Simulation summary

With DFT-PBEsol, we obtain for MgGeO3 in R32 a ΔHf of -2.2 eV/atom. In the lab, MgGeO3 (phase not stated) shows a formation enthalpy of -1208.3 kJ/mol (298 K).
Calculations on Ti8Si2C3N in Cm (+3% shear strain between [001] and [010]) with TASK yield a D(E) averaged from about 0.4 eV below to about 0.4 eV above EF of 0.408 states/eV per atom.
Calculations on Cd3ZnS3Se in Amm2, No. 38 with DFT-r2SCAN yield a theoretical band gap of 1.3 eV.
With DFT-r2SCAN, we obtain for Zr2Pd2Sn in P4/mbm, No. 127 a mean atomic volume of 19 A^3/atom.
Calculations on In2Al5Sb6As in R3m, No. 160 with DFT-r2SCAN yield a ΔHf of -0.3 eV/atom.
Calculations on Cu2HgSiSeTe3 in Cm, No. 8 with DFT-HSE06 yield a theoretical band gap of 0.7 eV.
With GAM, we obtain for Ca3Y in Cmmm, No. 65 (under an applied pressure of 2 GPa) a mean atomic volume of 36 A^3/atom.
Calculations on Ti4W5 in P-3m1, No. 164 (+2% (10-10) biaxial strain) with r2SCAN+SOC yield a mean atomic volume of 16 A^3/atom.
With LDA+SOC, we obtain for RuFe2ZnC in P4/mmm, No. 123 a theoretical band gap of 0.0 eV.
With DFT-r2SCAN, we obtain for Sr2AuAsO6 in C2/m, No. 12 a mean atomic volume of 13 A^3/atom.
With DFT-PBEsol, we obtain for LaMnSi in P4/nmm, No. 129 a mean atomic volume of 20 A^3/atom.
Calculations on Zr2NiSbP in P6_3/mmc, No. 194 with MACE-MPA-0 (machine-learned potential) (remark: without LO-TO splitting) yield a top zone-centre optical mode of 414 cm^-1.
Calculations on Ag2O3 in Fdd2 (+1.12% shear strain between [010] and [001]) with DFT-HSE06 yield a theoretical band gap of 1.9 eV.
Calculations on PbGe2Si5 in Pmm2, No. 25 (+1.2% [001] uniaxial strain) with GFN1-xTB (tight binding) yield a ΔE vs. the undeformed cell of 0.732 meV/atom and a uniaxial stress σ (positive in tension) of 0.787 GPa.
With PET-OMat-S (machine-learned potential), we obtain for NiCo2Si2 in Pmma (remark: without LO-TO splitting) a top zone-centre optical mode of 441 cm^-1.
Calculations on GaAl3P3As in R3m, No. 160 with MACE-MPA-0 (machine-learned potential) yield a C44 of 37.10 GPa, a ν_VRH of 0.295, a Vickers hardness (empirical model) of 6.446 GPa, a polycrystalline longitudinal sound velocity of 6.893 km/s, a transverse elastic wave velocity in the polycrystal of 3.715 km/s and a ΘD (elastic) of 444.9 K.
Calculations on TiSe2 in P63mc (at 4 GPa) with DFT (LDA) yield a D(E) averaged from about 0.2 eV below to about 0.2 eV above EF of 0.361 states/eV per atom.
Calculations on PbMg5Se6 in C2/m, No. 12 with DFT-HSE06 yield a theoretical band gap of 2.3 eV.
Calculations on Mg2HgSe2Te in Cm with DFT-HSE06 yield an average nearest-neighbor distance at the 4-coordinate Mg site of 2.655 Å.
With vdW-DF3-opt2, we obtain for Nb4Mo2Si3Ge in Immm a D(E) averaged from about 0.4 eV below to about 0.4 eV above EF of 0.645 states/eV per atom.
With DFT-PBEsol, we obtain for Sc3Mn2Ag in P4/mmm, No. 123 a transverse elastic wave velocity in the polycrystal of 2.545 km/s and a ΘD (elastic) of 330.4 K.
With MACE-MPA-0 (machine-learned potential), we obtain for MgCr5Te8 in F-43m, No. 216 a mean atomic volume of 28 A^3/atom.
Calculations on Pt3SeS5 in R3, No. 146 with r2SCAN+D3(BJ) yield a ΔHf of -0.5 eV/atom.
Calculations on TiNi6Sb in P4/mmm, No. 123 with MACE-MPA-0 (machine-learned potential) yield a Voigt–Reuss–Hill shear modulus of 81.61 GPa, a VRH Young's modulus of 211.4 GPa, a C11 of 272.8 GPa, a C12 of 127.0 GPa, a C13 of 127.2 GPa and a C33 of 240.5 GPa.
Calculations on Ga2AlN2P in Imm2, No. 44 with DFT-r2SCAN yield a conduction-band effective mass of 0.18 m_e.
With HSEsol, we obtain for hcp Fe in P63/mmc (+1% uniaxial strain along [1-100]) a mean atomic volume of 9 A^3/atom. In the lab, unstrained Fe (Im-3m) shows a volume of 11.64 Å³/atom (10 K, diffraction).
With TM, we obtain for Sn3S5Te in P3m1 (remark: doubtful: it includes the strain energy of another functional's geometry) a ΔHf of -0.5 eV/atom.
With PET-OMAD-S (machine-learned potential), we obtain for TlPbI2Br in Pmmm, No. 47 (under an applied pressure of 1 GPa) a mean atomic volume of 38 A^3/atom.
With optPBE-vdW, we obtain for LiLaPd in P-62m, No. 189 (at the lattice parameters of MgLaPd) a D(E) averaged from about 0.2 eV below to about 0.2 eV above EF of 0.650 states/eV per atom.
Calculations on HfCr4Zn3 in P4/mmm, No. 123 (at the lattice parameters of HfCr4Al3) with DFT-r2SCAN yield a bulk modulus of 118 GPa.
Calculations on CuS2O7 in P-1, No. 2 (under an applied pressure of 9 GPa) with DFT-r2SCAN yield an a-axis lattice constant of 4.538 Å, a unit cell dimension b of 6.427 Å, a unit cell dimension c of 8.075 Å, a mass density of 3.527 g cm⁻³, a ⟨dNN⟩ of 1.496 Å and a minimum distance from O to its nearest neighbors of 1.416 Å.
With r2SCAN+rVV10, we obtain for CrRuCo4Al2 in R-3m, No. 166 a magnetic moment of 1.0 μ_B/atom.